formula, space group, case, functional, cell volume per atom [A^3/atom], experiment
Fe4HoP2, #136, -, GGA-PBE, 12.6, -
m-Ni4B3, -, +1% biaxial strain parallel to (100), CHGNet 0.3.0 (machine-learned potential), 8.6, unstrained Ni4B3 (C2/c): volume = 8.52 Å³/atom (diffraction)
CuAu-ordered Ga0.5Al0.5As, -, -, GGA-PBEsol, 22.8, -
PtHfS4, #115, -, GGA-PBEsol, 18.1, -
shandite Sn2Ni3S2, -, -, r2SCAN meta-GGA, 16.3, volume = 16.19 Å³/atom (diffraction)
MoTaSe3Te, #156, -, rev-vdW-DF2, 22.5, -
GaAlP2, R3m, -3% biaxial strain in the (0001) plane, SevenNet-0 (machine-learned potential), 20.4, -
ordered Hf0.25Zr0.75O2, #1, -, r2SCAN meta-GGA, 11.7, -
VTaO5, #6, -, GGA-PBEsol, 12.3, VTaO5 (Pnma): volume = 16.19 Å³/atom (diffraction)
AlScLa2O6, #148, -, CHGNet 0.3.0 (machine-learned potential), 12.3, -
ordered WS0.5Se1.5, #164, -, PBE+D3(BJ), 19.2, -
zinc-blende AlAs, -, -, SCAN, 22.8, volume = 22.67 Å³/atom (diffraction)
GaSBr, #59, -, rev-vdW-DF2, 23.1, -
ordered Ta0.5Nb0.5S4, #89, -, GGA-PBEsol, 18.4, -
AlNaCs2F6, #225, -, r2SCAN meta-GGA, 15.8, AlNaCs2F6 (R-3m): volume = 16.42 Å³/atom (diffraction)
Sn2HfSr3O9, #65, -, GGA-PBEsol, 13.5, -
ordered Hf0.2Zr0.4Ti0.4N, #166, -, GGA-PBEsol, 10.7, -
ordered Cd0.25Zn0.75F2, #12, -, PET-MAD-S 1.6 (machine-learned potential), 12.3, -
ordered W0.5Mo0.5, #65, -3% biaxial strain parallel to (001), GGA-PBE, 15.4, -
TaNbN2, P321, +1.5% uniaxial strain along [1-100], GGA-PBEsol, 11.3, -
Sc2AlGa2N5, R3m, -, r2SCAN meta-GGA, 10.0, -
Pb3ZrTi2O9, Cmmm, -, DFT-LDA, 12.6, -
ScLaSi2O7, #5, at p = 4 GPa, GGA-PBEsol, 12.3, -
Ni3Co3Fe2, #99, +0.5% uniaxial strain parallel to [001], EAM (force field), 11.2, -
Hf2Sc3N3O4, #71, -, SevenNet-l3i5 (machine-learned potential), 13.2, -
β-V2N, P-31m, -, MACE-MPA-0 (machine-learned potential), 10.6, -
SnHfSSe3, #156, -2% biaxial strain parallel to (0001), MACE-MPA-0+D3(BJ) (machine-learned potential), 23.6, -
SnAgAl3, #8, -, GGA-PBEsol, 18.6, -
AlIn2N2Sb, #156, -, PET-OMat-S (machine-learned potential), 18.9, -
Ge2Si3C3Sn2, #160, -1% biaxial strain parallel to (0001), PET-OMat-S (machine-learned potential), 16.8, -
CuZnAsF, P3m1, at 6 GPa, DFT-LDA, 15.0, -
WSe3, #221, -, GGA-PBEsol, 29.1, -